Q: What does r²SCAN+SOC give for C11b Ti2Pd (uniaxially strained by -2.25% along [100])?
A: The computed E_g is 0.00 eV.

Q: What does DFT-LDA give for BeZnSeTe in #25 (uniaxially strained by +0.5% along [001])?
A: The computed E_g is 1.38 eV.

Task: estimate the SCAN result for InTe in Fm-3m (+1.5% shear strain between [001] and [110]).
Answer: computed E_g 0.00 eV
Experiment gives unstrained InTe (tetragonal TlSe-type, I4/mcm) a band gap of 0.4 eV (77 K, scanning tunnelling spectroscopy).

Task: estimate the r²SCAN+rVV10 result for normal spinel Zn2SnO4 (fixed Zn2PbO4 cell).
Answer: computed E_g 0.94 eV

Task: estimate the HSE06+D3(BJ) result for BiN2F5 in #71.
Answer: computed E_g 4.68 eV

Q: What does rev-vdW-DF2 give for Al4BP5 in #160 (fixed Al4BAs5 cell)?
A: The computed E_g is 0.78 eV.

Q: What does HSE give for Cd3Zn3S2Te4 in #8?
A: The computed E_g is 1.02 eV.

Q: What does DFT-LDA give for Cd5Al3 intermetallic in #123?
A: The computed E_g is 0.00 eV.

Q: What does GGA-PBEsol give for the lithium zinc arsenide LiZnAs in #194?
A: The computed E_g is 0.60 eV.
Experiment gives LiZnAs (F-43m) a band gap of 1.5 eV (direct).

Q: What does HSE give for Y3Zr intermetallic in #25?
A: The computed E_g is 0.00 eV.

Q: What does RS-DDH give for the scandium indium aluminum nitride Sc3InAlN5 in #107?
A: The computed E_g is 1.31 eV.

Task: estimate the PBE0 result for antifluorite K2O in Fm-3m.
Answer: computed E_g 3.84 eV

Task: estimate the HSE result for Zn7S2Se2Te3 in #160.
Answer: computed E_g 1.35 eV

Q: What does HSE give for Rb2TeS2 in #36 ((001) plane strained biaxially by +1%)?
A: The computed E_g is 1.96 eV.

Q: What does GGA-PBEsol give for InGaNSb in #11?
A: The computed E_g is 0.00 eV.

Q: What does HISS+SOC give for Li2Ga2SeS3 in #5?
A: The computed E_g is 4.49 eV.

Q: What does WC give for the gallium aluminum antimonide GaAl2Sb3 in #156 (8 GPa)?
A: The computed E_g is 0.87 eV.

Task: estimate the HSE result for Ba4SSe3 in #47.
Answer: computed E_g 2.86 eV

Task: estimate the SCAN+rVV10 result for Ca2LuS3 in P-3m1.
Answer: computed E_g 0.00 eV

Task: estimate the HSE result for chalcopyrite AgGaS2 in I-42d.
Answer: computed E_g 2.25 eV
As measured, AgGaS2 (I-42d) has a band gap of 2.69 eV (chalcopyrite, 300 K, direct).

Task: estimate the GW (G₀W₀@PBEsol) result for YTl2BiSe3S in #6.
Answer: computed E_g 1.10 eV

Task: estimate the HSE result for InAlPSb in #160 (uniaxially strained by -1.2% along [1-100]).
Answer: computed E_g 0.20 eV

Q: What does HSEsol give for the cesium barium arsenide CsBaAs in #129?
A: The computed E_g is 1.30 eV.

Q: What does RS-DDH give for the lead zirconium titanium oxide Pb2ZrTiO6 in #6?
A: The computed E_g is 4.36 eV.